Compound & Space group & System & Method & Remark & Result & experiment \\
\hline
Sn₆AuAg₂Ni₃Pd₃ & R3 & +2% equibiaxial strain in (101̄0), other strain components zero & HSEsol & - & calculated band gap 0.0 eV & - \\
PbZn₂Au & P4/mmm & - & PBEsol & - & energy of formation 0.0 eV per atom & - \\
K2NiF4-type ZrBa₂O₄ & - & uniaxially strained by +2% along [001] & OFR2 & - & median energy of the optical transitions 8.078 eV; energy relative to the unstrained cell 3.146 meV/atom; uniaxial stress, positive in tension 3.127 GPa & - \\
GaTi₄C₂O & P6̄m2 & - & OFR2 & - & energy of formation -1.4 eV per atom & - \\
HfHg₃Se₂Br₆ & P2₁/c & - & PBEsol & - & lattice constant a 6.878 Å; lattice constant b 7.655 Å; lattice constant c 13.52 Å; density 6.617 g/cm³; mean distance to the nearest neighbour 2.568 Å; β of the conventional cell 91.91 ° & - \\
molybdenum ditelluride & P6̄m2 & at a pressure of 2 GPa & DSH & - & calculated band gap 1.1 eV & MoTe2 (2H, P63/mmc) at ambient pressure: band gap 0.88 eV (300 K, infrared measurement at ambient conditions) \\
CdI2-type hafnium ditelluride & - & - & vdW-DF3-opt2 & - & density of states within about 0.2 eV of the Fermi level 0.293 states/eV per atom; mean Fermi velocity 4.662 10⁵ m/s & - \\
MgPtSn & F-43m & - & PBEsol & without LO-TO splitting & top optical phonon 241 cm⁻¹ & - \\
alpha-Bi2O3 & P21/c & +1% uniaxial strain along [100] & PBEsol & - & volume 16 Å³ per atom & unstrained Bi2O3 (P21/c): volume 16.47 Å³/atom (diffraction) \\
Cd₄CaBaAs₄ & Cmmm & - & r²SCAN & - & volume 25 Å³ per atom & - \\
Nb2MoO8 & C2/m & - & PET-OMAD-S (machine-learned potential) & - & volume 14 Å³ per atom & - \\
Zn₂HgCdS₄ & Pm & - & SevenNet-l3i5+D3(BJ) (machine-learned potential) & - & bulk modulus 65 GPa & - \\